Sr2PtZn3 in R-3m; WC (remark: doubtful: it includes the strain energy of another functional's geometry); E_f: -0.40 eV per atom
rhombohedral SnPb4STe4 in R3m, #160; DFT (PBEsol); B0: 48 GPa
Zn2AlBiO6 in R3; DFT (PBEsol) (remark: doubtful); harmonic mean of the directional hole effective masses: 2.218 m_e
Ba4CaTe5 in R-3m; DFT (r2SCAN); lowest optical phonon frequency at Γ (imaginary shown as negative): 35.20 cm⁻¹
tetragonal W-Ta-Al compound WTa2Al in P42/mmc, #131; PET-OMAD-S (machine-learned potential); lowest optical phonon frequency at Γ (imaginary shown as negative): 86.50 cm⁻¹
Ba4SnSiTe8 in Pm; DFT (PBEsol); lowest optical phonon frequency at Γ (imaginary shown as negative): -26.74 cm⁻¹
tetragonal copper zinc tin sulfide Cu2ZnSnS4 in I-4, #82; DFT (PBEsol); average volume per atom: 19.4 A^3/atom [measured: volume 20.02 Å³/atom (293 K, diffraction)]
tetragonal ordered AlAs0.5Sb0.5 in I-42d, #122, +2.4% biaxial strain in the (001) plane; rSCAN; theoretical band gap: 1.29 eV
monoclinic thallium lead sulfide Tl2Pb2S3 in C2/m, #12; r²SCAN+rVV10+SOC; average volume per atom: 27.5 A^3/atom
orthorhombic titanium tungsten carbide TiW2C2 in Immm, #71; hybrid DFT (HSE06); lowest optical phonon frequency at Γ (imaginary shown as negative): 159.7 cm⁻¹
orthorhombic W-Co compound WCo in Pmma, #51; hybrid DFT (HSE06); lowest optical phonon frequency at Γ (imaginary shown as negative): 58.44 cm⁻¹
trigonal strontium gallium arsenide SrGaAs in P3m1, #156; DFT (PBEsol); G_VRH: 23.92 GPa; Young's modulus E in the Hill approximation: 61.06 GPa; C11: 84.09 GPa; C12: 28.99 GPa; C13: 33.76 GPa
tetragonal hafnium tantalum nitride HfTa2N in P4/nmm, #129, at 4 GPa; r²SCAN+D3(BJ); average volume per atom: 14.7 A^3/atom
tetragonal zirconium vanadium germanide ZrVGe in P4/nmm, #129; DFT (PBEsol); average volume per atom: 16.4 A^3/atom
tetragonal Mo-Ir-Cu compound Mo6IrCu in P4/mmm, #123; DFT (PBEsol); electrical resistivity at 300 K: 16.7 μΩ-cm
Ba3Zn2P4 in C2/m; PET-MAD-S 1.6 (machine-learned potential); average volume per atom: 25.7 A^3/atom
rhombohedral rubidium rhodium telluride RbRhTe2 in R3m, #160; rev-vdW-DF2 (remark: doubtful); harmonic mean of the directional hole effective masses: 0.740 m_e
Ga3Al5Sb8 in R3m; DFT (PBEsol); average volume per atom: 28.9 A^3/atom
orthorhombic Mg-Ir-Al compound Mg2Ir2Al in Immm, #71; DFT (PBEsol); electrical resistivity at 300 K: 12.5 μΩ-cm
TiMo3S4Te4 in P3m1, -0.5% uniaxial strain along [11-20]; r²SCAN+D3(BJ); lowest optical phonon frequency at Γ (imaginary shown as negative): 16.04 cm⁻¹
orthorhombic scandium aluminum nitride Sc3AlN in Cmmm, #65; optB86b-vdW; average DOS within approximately ±0.2 eV of the Fermi level: 0.561 states/eV per atom
trigonal SbGa2Al3As6 in P3m1, #156; HISS; average volume per atom: 24.2 A^3/atom
tetragonal cadmium aluminum selenide CdAl2Se4 in I-42m, #121, on the lattice of CuAl2Se4; hybrid DFT (HSE06); theoretical lowest direct band-gap energy E_dir: 2.997 eV [measured: unstrained CdAl2Se4 (I-4): band gap 3.08 eV (13 K, optical energy gap)]
trigonal sodium calcium lanthanum hydride NaCaLaH6 in P3, #143; SCAN (remark: doubtful: it includes the strain energy of another functional's geometry); E_f: -0.59 eV per atom
monoclinic lithium vanadium fluoride LiVF6 in C2/m, #12, +2.4% uniaxial strain along [001]; DFT (r2SCAN) (remark: without LO-TO splitting); top zone-centre optical mode: 688 cm⁻¹
WMoC in P-3m1; DFT (PBEsol); lowest optical phonon frequency at Γ (imaginary shown as negative): 78.98 cm⁻¹; ab-plane electron-phonon resistivity at room temperature: 16.93 μΩ-cm; c-axis resistivity due to electron-phonon scattering at room temperature: 14.56 μΩ-cm; electron-phonon interaction constant lambda: 0.466; electronic mean free path at room temperature: 6.046 nm
Cs2SrSn2S4 in C2/m; SCAN (remark: doubtful: it includes the strain energy of another functional's geometry); E_f: -1.27 eV per atom
CrB-type ScSi, at 5 GPa; PET-OMat-S (machine-learned potential); lowest optical phonon frequency at Γ (imaginary shown as negative): 191.3 cm⁻¹
2H-WSe2 in P63/mmc, #194, +2.25% shear strain between [1-100] and [11-20]; GFN1-xTB (tight binding); lowest optical phonon frequency at Γ (imaginary shown as negative): 22.50 cm⁻¹
Pb5SeTe4 in R3m; hybrid DFT (HSE06); theoretical lowest direct band-gap energy E_dir: 1.508 eV
ferroelectric LiTaO3 in R3c, +4.5% biaxial strain in the (0001) plane; DFT (r2SCAN); cell parameter a: 5.368 Å; unit-cell parameter c: 13.49 Å; ρ: 6.982 g/cm³; mean NN distance: 1.983 Å; minimum distance from O to its nearest neighbors: 1.928 Å; largest O–ligand distance in the first coordination shell: 2.303 Å [measured: unstrained LiTaO3 (R3c): a = 5.143, c = 13.756 Å (single crystal), density 7450 kg/m³ (single crystal, trigonal 3m)]
tetragonal Co-Pt-Fe compound CoPt2Fe2 in I4mm, #107; DFT (PBEsol); magnetic moment per atom: 1.62 μB/atom